| Crystal | Symmetry | System | experimental value | Method | Remark | V/N [A^3/atom] |
|---|---|---|---|---|---|---|
| ReMoO6 | P4/mmm | uniaxial strain ε = -2% along [100] | - | MACE-MPA-0 (machine-learned potential) | - | 14 |
| YVN2Br2 | R3m | under an applied pressure of 1.5 GPa | - | PET-OMAD-S+D3(BJ) (machine-learned potential) | - | 16 |
| ScGe2SbTe5 | P3m1 | -0.8% uniaxial strain along [1-100] | - | rev-vdW-DF2 | - | 29 |
| CoHfF6 | Fm-3m | - | - | r²SCAN | doubtful | 16 |
| Zr2Nb3C2N3 | R3m | under an applied pressure of 12 GPa | - | vdW-DF2 | - | 12 |
| CsRbCu2Hf2N4 | I-42m | (001)-plane biaxial strain: +1.5% | - | PET-OMAD-S (machine-learned potential) | - | 19 |
| Be5Zr | P6/mmm | - | - | PW91 | - | 10 |
| SrHg2PAs | P4mm | - | - | r²SCAN | - | 28 |
| Mn6PtAl2 | P-62m | - | - | PBEsol | doubtful | 12 |
| V2O5 | Cmmm | - | V2O5 (Pmmn): volume 12.65 Å³/atom (diffraction) | PBE | - | 12 |
| NaAgO | F-43m | - | NaAgO (I-4m2): volume 17.37 Å³/atom (diffraction) | PBE | - | 15 |
| ZrCo6Ge3Si3 | P-6m2 | (0001)-plane biaxial strain: +2% | - | r²SCAN | - | 13 |